{"formula": "monoclinic TiCoSi", "sg": "No. 11", "xc": "PBEsol+SOC", "calculated band gap [eV]": 0.00}
{"formula": "(11-20)-oriented rhombohedral BaHfAs2 surface", "sg": "No. 166", "case": "t_film = 4.0 Å", "xc": "HISS+SOC", "calculated band gap [eV]": 1.87}
{"formula": "monoclinic HfMo3S4Te2Se2", "sg": "No. 8", "xc": "HSE06 hybrid DFT", "calculated band gap [eV]": 0.00}
{"formula": "tetragonal LaGa3Al", "sg": "No. 107", "xc": "HSEsol", "calculated band gap [eV]": 0.00}
{"formula": "(010)-oriented monoclinic Cs2TlAs surface", "sg": "No. 11", "case": "t_film = 5.0 Å", "xc": "HSE12s", "calculated band gap [eV]": 0.80}
{"formula": "(100)-oriented tetragonal V2RhGa surface", "sg": "No. 139", "case": "t_film = 10.3 Å", "xc": "rev-vdW-DF2", "calculated band gap [eV]": 0.00}
{"formula": "(100)-oriented orthorhombic CsIO3 surface", "sg": "No. 31", "case": "t_film = 13.1 Å", "xc": "HSE06 hybrid DFT", "calculated band gap [eV]": 4.78, "experimental value": "bulk CsIO3 (R3m): band gap = 4.2 eV (powder)"}
{"formula": "(11-20)-oriented hexagonal IrCo surface", "sg": "No. 187", "case": "t_film = 4.0 Å", "xc": "HSE06 hybrid DFT", "calculated band gap [eV]": 0.00}
{"formula": "BaSr2Au6", "case": "film with its surfaces parallel to the (10-10) planes, ~7 Å slab cut parallel to the {11-20} planes of the hexagonal parent structure", "xc": "HSE06 hybrid DFT", "calculated band gap [eV]": 0.00}
{"formula": "monoclinic K2IrBr6", "sg": "No. 12", "xc": "DFT-LDA", "calculated band gap [eV]": 0.00}
{"formula": "(110)-oriented tetragonal SrAuAs surface", "sg": "No. 109", "case": "t_film = 6.2 Å", "xc": "HSE06 hybrid DFT", "calculated band gap [eV]": 0.94}
{"formula": "CuAgZnSiS2Te2", "sg": "C2", "xc": "optB88-vdW", "calculated band gap [eV]": 0.00}
{"formula": "rhombohedral InBi2Te4", "sg": "No. 166", "case": "2D slab, number of layers: 2", "xc": "HISS", "calculated band gap [eV]": 0.00}
{"formula": "KGdTe4", "sg": "P4/nbm", "case": "(100) surface, 10.1 Å film", "xc": "HSE06 hybrid DFT", "calculated band gap [eV]": 1.49}
{"formula": "monoclinic InAt3", "sg": "No. 12", "case": "2D slab, number of layers: 2", "xc": "HSE06+D3", "calculated band gap [eV]": 2.05}
{"formula": "NbGeTe4", "sg": "Cmc21", "xc": "HSE06+D3(BJ)", "calculated band gap [eV]": 0.00}
{"formula": "monoclinic La2Ga2Te2SeS", "sg": "No. 6", "xc": "DFT (PBEsol)", "calculated band gap [eV]": 1.24}
{"formula": "rhombohedral BaSrPbV2O8", "sg": "No. 160", "xc": "DD-r2SCANH", "calculated band gap [eV]": 5.92}
{"formula": "(101)-oriented tetragonal YCu4Zn2 surface", "sg": "No. 139", "case": "t_film = 3.9 Å", "xc": "HSE06 hybrid DFT", "calculated band gap [eV]": 0.00}
{"formula": "(010)-oriented monoclinic NaHClBr surface", "sg": "No. 8", "case": "t_film = 8.8 Å", "xc": "TASK", "remark": "doubtful: the result may have an error that comes from the set-up or the analysis", "calculated band gap [eV]": 7.13}
{"formula": "Ag4Au2Cu", "sg": "Immm", "xc": "DFT (PBEsol)", "calculated band gap [eV]": 0.00}
{"formula": "(010)-oriented monoclinic CaAg2ZnF8 surface", "sg": "No. 12", "case": "t_film = 3.4 Å", "xc": "DFT-LDA", "calculated band gap [eV]": 0.00}
{"formula": "(110)-oriented tetragonal ZrTi2C3 surface", "sg": "No. 139", "case": "t_film = 6.7 Å", "xc": "r2SCAN meta-GGA", "calculated band gap [eV]": 0.00}
{"formula": "KPrTe4", "sg": "P4/nbm", "case": "(100) surface, 10.2 Å film", "xc": "GAM", "calculated band gap [eV]": 0.00}
{"formula": "NaAgCd2In2S6", "sg": "Pm", "xc": "r2SCAN0", "calculated band gap [eV]": 2.33}
{"formula": "Sc5SeS5", "sg": "C2/m", "case": "(100) surface, 5.5 Å film", "xc": "DFT-LDA", "calculated band gap [eV]": 0.00}
{"formula": "TaW2Mo", "case": "film with its surfaces parallel to the (010) planes, thickness: approx. 11 Å, indexing: ordered cell, substitution: Ru for outermost Mo", "xc": "MS-PBEl", "calculated band gap [eV]": 0.00}
{"formula": "(001)-oriented orthorhombic ordered PtGe0.5Sn0.5 surface", "sg": "No. 59", "case": "t_film = 13.7 Å", "xc": "optB88-vdW", "calculated band gap [eV]": 0.00}
{"formula": "orthorhombic MgTbNi", "sg": "No. 63", "xc": "HSEsol", "calculated band gap [eV]": 0.00}
{"formula": "(010)-oriented monoclinic CuSnSbSe3 surface", "sg": "No. 11", "case": "t_film = 4.0 Å", "xc": "HSE12s", "calculated band gap [eV]": 1.36}
{"formula": "orthorhombic Cr2Te2BrI", "sg": "No. 25", "case": "2D slab, 1-layer", "xc": "HSE06+D3(BJ)", "calculated band gap [eV]": 0.00}
{"formula": "hcp Al", "xc": "HSE03", "calculated band gap [eV]": 0.00, "experimental value": "Al (Fm-3m): band gap = 0 eV (a metal, no gap)"}